Computed values

According to r2SCAN, Ba3O8Pb2Sr in Amm2 has a volume of 17.4 Å³/atom.
At the PBEsol level, CdMnSe2 in Cm (-0.8% biaxial strain in the (001) plane) shows a volume of 25.6 Å³/atom.
At the PBEsol level, In2O6PbSn in R-3 (at 6 GPa) shows a volume of 14.9 Å³/atom.
At the PBEsol level, L21 AlCo2Nb (-1.5% uniaxial strain along [001]) shows a volume of 12.7 Å³/atom.
According to r2SCAN, MoPt5Cu4 in P4/mmm has a volume of 13.8 Å³/atom.
According to MACE-MPA-0+D3(BJ) (machine-learned potential), CSe2 in P4_2/mnm has a volume of 28.6 Å³/atom.
According to r²SCAN+D3(BJ), CF2Sc2 in R-3m has a volume of 13.0 Å³/atom.
At the PET-OMat-S (machine-learned potential) level, CdNPb2Sb in P4/mmm shows a volume of 24.6 Å³/atom.
According to PBEsol, MgPt3SiZn in R3m has a volume of 15.5 Å³/atom.
At the PBEsol level, Ge2HgS2Te in P-3m1 (at 1.5 GPa) shows a volume of 21.1 Å³/atom.
According to PET-OMat-S (machine-learned potential), MnSn2 in I4/mcm (+2.4% biaxial strain in the (110) plane) has a volume of 20.2 Å³/atom. Experiment gives unstrained MnSn2 (I4/mcm) a volume of 19.94 Å³/atom (157 K, diffraction).
According to r2SCAN, Mo2Ru3 in P3m1 has a volume of 14.4 Å³/atom.
At the r2SCAN level, Co2NiPtTi2W2 in Cmmm shows a volume of 13.5 Å³/atom.
At the r2SCAN level, A15 SnV3 (-1% biaxial strain in the (111) plane) shows a volume of 15.0 Å³/atom. As measured, unstrained SnV3 (Pm-3n) has a volume of 14.99 Å³/atom (diffraction).
At the PET-OMat-S+D3(BJ) (machine-learned potential) level, Bi2ClS3ScSe in Cm (-0.75% biaxial strain in the (001) plane) (remark: doubtful: it relaxed to a cell whose proportions differ from the given one's by over 8%) shows a volume of 22.8 Å³/atom.
At the HSE06 level, B20 CoSi shows a volume of 10.4 Å³/atom.
At the PBEsol level, MoOs3 in Pmmn (+1.5% biaxial strain in the (100) plane) shows a volume of 14.5 Å³/atom.
According to PBEsol, Cd5FeY in P4/mmm (-0.8% biaxial strain in the (110) plane) (remark: not the ground state) has a volume of 21.3 Å³/atom.
At the r2SCAN level, AlNbO7Sc2 in C2/m (C2/m order with 100% unlike pairs) shows a volume of 13.1 Å³/atom.
According to BLYP, CrFe3 in P-6m2 has a volume of 11.0 Å³/atom.
According to HSE06, AsCsNa2 in R-3m has a volume of 34.6 Å³/atom.
At the PBEsol level, MoN4TiZr2 in P2/m (+1.5% biaxial strain in the (100) plane) shows a volume of 10.8 Å³/atom.
At the r²SCAN+rVV10 level, Pt2Se8SnTi in P2/m shows a volume of 23.4 Å³/atom.
According to HSE06, 2H-NiO3Sr has a volume of 11.9 Å³/atom.